Computed values

With r²SCAN, we obtain for tetragonal HfSn3O8 (P-42m, no. 111) (at 4 GPa) a calculated band gap of 2.61 eV.

With PBE, we obtain for Heusler YAu2In a lattice constant a of 7.003 Å, a density of 11.56 g/cm³ and a mean distance to the nearest neighbour of 3.032 Å. In the lab, it shows a = 6.893 Å (diffraction).